With GGA-PBE, we obtain for Ti2GaSeS2 (C2) a density of states N(E) averaged over approximately EF ± 0.2 eV of 0.651 states/eV per atom. With r2SCAN+D3(BJ), we obtain for a neutral vacancy on the Hf sublattice (VHf) (site 2 of 3) in Hf₃S₅Se (P3m1, No. 156) (36-atom simulation cell) (remark: doubtful: the moment doesn't fit the electron count, so bands are partly filled on this k-mesh) a net spin magnetic moment per cell of 3.553 Bohr magnetons and a maximum local spin moment of 0.392 Bohr magnetons. With LDA, we obtain for the (110) surface plane of L10 CoNi (P4/mmm, No. 123) (10.3 Å slab) (remark: doubtful) a spin polarization P close to the Fermi level of -78.38 %. Calculations on the (11-20) surface of AgCrTe2 (P-3m1) (4.2 Å film) with GGA-PBEsol yield a net magnetic moment μ of 0.8 μ_B/atom. With PET-OMat-S+D3(BJ) (machine-learned potential), we obtain for a neutral vacancy on the Al sublattice (VAl) (next to 1 Al and 3 S) in Al₂SeS (P-6m2, No. 187) (biaxially strained by +1.5% in the (0001) plane (ordered-cell indices), supercell of 32 atoms, chemical potentials of the pure elements) a formation energy of 2.5 eV. Calculations on neutral Si on the C site (SiC) (next to 1 Si and 3 W) in WSiC₂ (P3m1, No. 156) (relative to the pure elements, supercell of 32 atoms) with PET-OMat-S (machine-learned potential) yield a formation energy of 1.3 eV. Calculations on In₆PAs₃Sb₂ (P3m1, No. 156) with PET-OMat-S (machine-learned potential) yield a heat of formation of 0.0 eV per atom. Calculations on the (11-20) surface plane of CuPt-ordered GaAlAs₂ (4.0 Å slab) with GGA-PBEsol yield an ionisation energy of 5.5 eV. With r²SCAN, we obtain for a neutral vacancy on the B sublattice (VB) in zircon-type BNbO₄ (36-atom simulation cell) (remark: doubtful: the moment doesn't fit the electron count, so bands are partly filled on this k-mesh) a calculated widest band gap in the vicinity of the Fermi level of 2.342 eV and a calculated ε(lowest unoccupied) − ε(highest occupied) of 0.000 eV. With PBE+D3(BJ), we obtain for a neutral vacancy on the Pt sublattice (VPt) (next to 6 Se) in Pt₃TeSe₅ (Cm, No. 8) (27-atom simulation cell) a density of states N(E) averaged over approximately EF ± 0.4 eV of 0.317 states/eV per atom. With LDA, we obtain for As substituting for S (site 3 of 3) in Hf2TiS3Se3 (P3m1) (16.7% As) (remark: doubtful) a net spin magnetic moment per cell of 0.132 Bohr magnetons and a maximum local spin moment of 0.035 Bohr magnetons. Calculations on the (0001) surface plane of Fe₂Mn (P-3m1, No. 164) (11.9 Å slab) with GGA-PBEsol (remark: not the ground state; doubtful) yield a net magnetic moment μ of 0.3 μ_B/atom. With PBE+D3(BJ), we obtain for the (11-20) surface plane of GaAl₄As₅ (R3m, No. 160) (8.1 Å slab) (remark: doubtful: it includes the strain energy of another functional's geometry) a γ_surf of 0.9 J/m². Calculations on a slab model of the (11-20) surface of Hg₂Zn₃S₅ (film thickness ~8 Å, plane indexed on the ordered lattice, Se replacing the outermost S atoms) with PBE0@PBE yield a calculated minimum direct band gap of 3.085 eV. With GGA-PBE, we obtain for CuMnSe₂ (R-3m, No. 166) a density of states N(E) averaged over approximately EF ± 0.2 eV of 0.269 states/eV per atom, a Fermi velocity averaged over the Fermi surface of 6.781 10⁵ m/s, a spin polarization P close to the Fermi level of 93.86 % and a maximum local spin moment of 3.921 Bohr magnetons. Experiment gives undoped K2As2SnS6 (P-3) a band gap of 1.89 eV (powder, diffuse reflectance). With optB88-vdW, we obtain for a Si-on-As substitution (SiAs) in K₂As₂SnS₆ (P-3, No. 147) (site fraction 1/6) a calculated widest band gap in the vicinity of the Fermi level of 0.697 eV and a calculated ε(lowest unoccupied) − ε(highest occupied) of 0.000 eV. With GGA-PBE, we obtain for Ba2Mg3HfZrCo2 (Pm) a theoretical density of 5.349 g/cc, an average nearest-neighbor distance ⟨dNN⟩ of 2.828 Å, a length of lattice vector a of 8.170 Å, a lattice constant b of 3.723 Å, a c of 8.270 Å and a β angle of the conventional unit cell of 114.9 °. Calculations on Ru₂CoNi (Pmmm, No. 47) with GGA-PBEsol yield a density of states N(E) averaged over approximately EF ± 0.2 eV of 1.251 states/eV per atom, a Fermi velocity averaged over the Fermi surface of 3.595 10⁵ m/s, a spin polarization P close to the Fermi level of -7.41 %, a G_VRH of 152.1 GPa, an E_VRH of 388.6 GPa and a maximum local spin moment of 0.978 Bohr magnetons. With r²SCAN, we obtain for a F-on-O substitution (FO) in SrPd₃O₄ (Pm-3n, No. 223) (site fraction 1/16) a substitutional energy of -0.4 eV. Calculations on a Bi-on-Se substitution (BiSe) (site 1 of 2) in SnSSe (P3m1, No. 156) (site fraction 1/8) with PBE+D3(BJ) (remark: doubtful) yield a substitutional energy of 1.2 eV. With SevenNet-0 (machine-learned potential), we obtain for TiClF (P6₃/mmc, No. 194) a heat of formation of -2.0 eV per atom. Calculations on SnSi5 (Imm2) with GGA-PBE yield a calculated minimum direct band gap of 0.575 eV. Calculations on a Cd-on-In substitution (CdIn) in a sheet of InGaSe₂ (site fraction 1/9) with r²SCAN (remark: doubtful) yield an electron affinity χ of 6.0 eV. Calculations on NaLi₂Cu₃Cl₆ (P31m, No. 157) with r²SCAN (remark: doubtful) yield a harmonic average of the effective mass of holes over crystal directions of 1.639 m₀.